Calculated properties

Task: estimate the PBE+D3 result for GdFeO3-type barium zirconium trisulfide (remark: of the electrons alone, at long wavelengths).
Answer: n 3.11 and Δn 0.0380

Experiment gives NaBr (Fm-3m) a bulk modulus of 19.47 GPa (298 K, isothermal).
Task: estimate the PET-OMat, Reuss's bound at 300 K, on a structure that the potential relaxed and DFT didn't result for rock-salt sodium bromide in Fm-3m.
Answer: compression modulus 14 GPa

In the lab, CoTiO3 (R-3) shows a highest zone-centre phonon of 693 cm⁻¹ (ilmenite, single crystal, 300 K, polarized Raman scattering).
Q: What does DFT-PBEsol give for ilmenite cobalt titanium trioxide (remark: without LO-TO splitting)?
A: The highest phonon wavenumber at q = 0 (without LO–TO splitting) is 647 cm⁻¹.

As measured, Pb5S2I6 (C2/m) has an optical gap of 2.0 eV (approximate value, reflection spectra).
Q: What does MS2 give for Pb5S2I6 in C2/m?
A: The calculated band-gap energy is 2.05 eV.

Q: What does HSE06 with spin-orbit coupling give for orthorhombic RbY(TeO3)2 in Pnma (geometry: r2SCAN)?
A: The calculated band-gap energy is 4.28 eV.

Task: estimate the BLYP result for Cr2AlC MAX phase in P63/mmc.
Answer: formation energy -0.14 eV/atom

Measurements on MoSi2 (I4/mmm) find a formation enthalpy of -0.474 eV per atom (give or take 0.016, at 298 K, by combustion calorimetry).
Q: What does DFT (LDA) give for α-moly disilicide?
A: The formation energy is -0.59 eV/atom.

Task: estimate the r2SCAN+rVV10 result for sulvanite (Cu3VS4) (remark: without LO-TO splitting).
Answer: highest phonon wavenumber at q = 0 (without LO–TO splitting) 451 cm⁻¹

In experiments on CuGaTe2 (I-42d), the bulk modulus is 44 GPa (chalcopyrite).
Task: estimate the BEEF-vdW result for chalcopyrite CuGaTe2 in I-42d.
Answer: compression modulus 42 GPa

As measured, KZnF3 (Pm-3m) has an electronic permittivity of 2.34 (cubic perovskite).
Task: estimate the r2SCANh result for cubic potassium zinc trifluoride.
Answer: electronic contribution to the dielectric constant 2.21

Task: estimate the revPBE result for orthorhombic BaTm2ZnO5 in Pnma (remark: of the electrons alone, at long wavelengths).
Answer: n 2.11 and Δn 0.0192

Q: What does PBE0 give for scheelite-type europium(II) tungstate?
A: The formation energy is -2.67 eV/atom.